MACE-MPA-0 (machine-learned potential) run on Ti3Ni4 in R-3, at 9 GPa finished: cell volume per atom = 12.5 Å³ per atom [observed: Ti3Ni4 (R-3) at ambient pressure: volume 13.23 Å³/atom (diffraction)]
rev-vdW-DF2 run on titanium telluride (Ti3Te4) in R-3m, #166 finished: cell volume per atom = 25.1 Å³ per atom
PBEsol run on barium hafnium sulfide in R-3, #148 finished: cell volume per atom = 25.6 Å³ per atom
PET-OMat-S (machine-learned potential) run on iron nickel boride (Fe2NiB) in I-4, #82, uniaxially strained by +4.5% along [100] finished: cell volume per atom = 9.6 Å³ per atom
MEAM (force field) run on CrNi8 intermetallic in I4/mmm, #139 finished: cell volume per atom = 11.0 Å³ per atom
r2SCAN run on LaIrGa2 intermetallic in Cmcm, #63 finished: cell volume per atom = 20.9 Å³ per atom
HSE06 run on manganese osmium germanide (Mn4OsGe) in Cmmm, #65 (remark: doubtful) finished: cell volume per atom = 15.8 Å³ per atom
HSE06 run on niobium diarsenide in C2/m, #12, (001) plane strained biaxially by +1.2% finished: cell volume per atom = 18.1 Å³ per atom [observed: unstrained NbAs2 (C2/m): volume 18.01 Å³/atom (295 K, diffraction)]